DFT results

GGA-PBEsol run on cubic VFeSb, -1.6% biaxial strain in the (001) plane finished: cell volume per atom = 15.3 Å^3/atom
r2SCAN meta-GGA run on Al2MoVN4 (space group P3m1, No. 156) finished: cell volume per atom = 9.0 Å^3/atom
optB88-vdW run on RhPdCuAl (space group F-43m), at 12 GPa finished: cell volume per atom = 12.9 Å^3/atom
GGA-PBEsol run on BaAg5 (space group P6/mmm, No. 191) finished: cell volume per atom = 21.7 Å^3/atom; vs expt.: volume 21.94 Å³/atom (diffraction)
rev-vdW-DF2 run on Ba2SrNa (space group F-43m, No. 216) finished: cell volume per atom = 53.1 Å^3/atom
WC run on TiAgCu4 (space group F-43m, No. 216) finished: cell volume per atom = 13.1 Å^3/atom
GGA-PBEsol run on scheelite-type BaWO4 (space group I41/a, No. 88), started as I41/a finished: cell volume per atom = 16.4 Å^3/atom
MACE-MPA-0+D3(BJ) (machine-learned potential) run on ordered Cd0.75Zn0.25O (space group P-43m, No. 215), -0.5% biaxial strain in the (110) plane finished: cell volume per atom = 15.3 Å^3/atom
r2SCAN meta-GGA run on HfIrCu (space group Cmcm), -0.8% biaxial strain in the (010) plane finished: cell volume per atom = 16.0 Å^3/atom
HSE06 hybrid DFT run on Sc2AsSe (space group P4/mmm, No. 123) finished: cell volume per atom = 20.2 Å^3/atom
PBEsol0 run on Rb2CdZnBi2 (space group P-6m2) finished: cell volume per atom = 37.2 Å^3/atom
TPSS run on rocksalt BaO (space group Fm-3m, No. 225), at 4 GPa finished: cell volume per atom = 20.3 Å^3/atom